Computed values

* LiMgBN2 (space group I-4m2, #119): DFT-HSE06 mean atomic volume 12.6 A^3/atom
* In2GaAl2As5 (space group I-4m2): DFT-r2SCAN mean atomic volume 25.0 A^3/atom
* ordered Hg0.6Zn0.4Te (space group R-3m, #166): DFT-PBEsol mean atomic volume 25.4 A^3/atom
* CaPdO3 (space group P6_3/mmc, #194), at 4 GPa: DFT-r2SCAN mean atomic volume 12.2 A^3/atom
* VSn3S4Te4 (space group C2, #5): DFT-PBEsol mean atomic volume 26.7 A^3/atom
* Ir2CoPdSi2 (space group P3m1), -1% biaxial strain in the (0001) plane: r2SCAN+rVV10 mean atomic volume 13.0 A^3/atom
* CoPdB2 (space group P21/c), +1% uniaxial strain along [010]: DFT-PBEsol mean atomic volume 8.9 A^3/atom
* RbGdTe2 (space group R-3m): DFT-r2SCAN mean atomic volume 38.3 A^3/atom
* Ta2Sn (space group I4/mmm, #139): r2SCAN+SOC mean atomic volume 18.9 A^3/atom
* LiCuGa2Se2S2 (space group C2, #5): DFT-r2SCAN (remark: doubtful: two programs disagree under PBEsol) mean atomic volume 20.7 A^3/atom
* Nb4ZrC4 (space group I4/m, #87): MACE-MPA-0 (machine-learned potential) mean atomic volume 12.9 A^3/atom
* ordered PbS0.5Te0.5 (space group R3m, #160), (0001) in-plane biaxial strain of -1%: DFT-r2SCAN mean atomic volume 30.2 A^3/atom
* Co3Ni5Sn4 (space group P3m1, #156): DFT-PBEsol mean atomic volume 13.3 A^3/atom
* CuAl2NSe2 (space group I-4m2): PET-MAD-S 1.6 (machine-learned potential) mean atomic volume 17.0 A^3/atom
* AgCuInGaSe4 (space group I-4, #82), (100) in-plane biaxial strain of +3%: DFT-PBEsol mean atomic volume 24.7 A^3/atom
* Sc2GeTe4 (space group Fd-3m): DFT-PBEsol mean atomic volume 31.1 A^3/atom
* C6H11NO2 (space group Pna2_1, #33), at 8 GPa: MACE-MPA-0+D3(BJ) (machine-learned potential) mean atomic volume 6.8 A^3/atom
* BiN2F5 (space group Immm, #71): PET-OMat-S+D3(BJ) (machine-learned potential) mean atomic volume 18.7 A^3/atom
* BaYFe4P4 (space group P4/mmm), at 3 GPa: MACE-MPA-0 (machine-learned potential) mean atomic volume 15.8 A^3/atom
* Ba2SrRuSe6 (space group I4/m, #87): MACE-MPA-0 (machine-learned potential) mean atomic volume 29.5 A^3/atom
* PdPtGe (space group P6_3mc, #186), (0001) in-plane biaxial strain of -1.2%: DFT-PBEsol mean atomic volume 15.6 A^3/atom
* C10H4N2S2 (space group P-1, #2), (010) in-plane biaxial strain of -1%: rVV10 mean atomic volume 12.1 A^3/atom; vs lab value: unstrained C10H4N2S2 (P-1): volume 12.78 Å³/atom (173 K, diffraction)
* ordered PtTe0.75Se1.25 (space group Pm, #6): DFT-PBEsol mean atomic volume 21.6 A^3/atom
* TaNb3C4 (space group P21/m), at 3 GPa: DFT-r2SCAN mean atomic volume 11.1 A^3/atom
* Ge6SnSi3C6 (space group Pm), -1% biaxial strain in the (001) plane: DFT-HSE06 mean atomic volume 13.8 A^3/atom
* ordered Sn0.5Ge0.5Se (space group Pmn2_1, #31): rev-vdW-DF2 mean atomic volume 25.3 A^3/atom
* MnV5Cr2 (space group I4/mmm, #139): DFT-HSE06 mean atomic volume 12.0 A^3/atom
* Al2B3P4As (space group R3m, #160), (0001) in-plane biaxial strain of -3%: DFT-r2SCAN mean atomic volume 14.7 A^3/atom
* Nb2W4C3N3 (space group P3m1, #156): DFT-PBEsol mean atomic volume 10.4 A^3/atom
* MnNi2In3 (space group P4/mmm, #123), at 1.5 GPa: DFT-PBEsol mean atomic volume 15.3 A^3/atom
* NiSeTe (space group P2_13, #198): PET-OMat-S (machine-learned potential) mean atomic volume 19.6 A^3/atom
* HfGeSi2O8 (space group P3, #143): MACE-MPA-0 (machine-learned potential) mean atomic volume 18.8 A^3/atom